| compound | symmetry | method | remark | net spin moment [Bohr magnetons per atom] | measured |
|---|---|---|---|---|---|
| K2MgSn | Cmcm | DFT-r2SCAN | - | 0.0 | - |
| BIr7Ti | P4/nmm, #129 | DFT-PBE | - | 0.0 | - |
| Au4Ce3Si4 | Immm, #71 | DFT-r2SCAN | the magnetic order is undecided | 0.3 | - |
| SrNiF5 | C2/m | r²SCAN+U | - | 0.0 | - |
| As2BaLi2Zn | C2/m, #12 | DFT-PBE | - | 0.0 | - |
| AgBi2Mn2Na | P4mm, #99 | r²SCAN+rVV10 | - | 0.0 | - |
| AgCu3S4Ti | P-43m, #215 | r²SCAN+rVV10 | - | 0.0 | - |
| Br2Fe | Pnma, #62 | r²SCAN+U+rVV10 | - | 0.0 | Br2Fe (P-3m1): saturation moment per atom 1.416 μB (in a saturating field, 4.2 K, magnetization above the metamagnetic transition at 3.15 T) |
| K4O16V7 | Cm, #8 | r²SCAN+U | the magnetic order is undecided | 0.1 | - |
| K2O12STi6 | C2/m, #12 | r²SCAN+rVV10 | - | 0.0 | - |
| AlGeMn2Th | I4mm, #107 | DFT-r2SCAN | - | 0.0 | - |
| Cl4KTl3 | P4/mmm, #123 | r²SCAN+rVV10 | - | 0.0 | - |
| LiSr2AlSn2 | Pmc21 | DFT-PBE | - | 0.0 | - |
| Cl13Cs3Hf2Li2 | C2, #5 | r²SCAN+rVV10 | - | 0.0 | - |
| BaCo4Se4 | I4/m, #87 | DFT-r2SCAN | - | 0.0 | - |
| CaTa2O5Cl2 | I4/mmm | r²SCAN+rVV10 | - | 0.0 | - |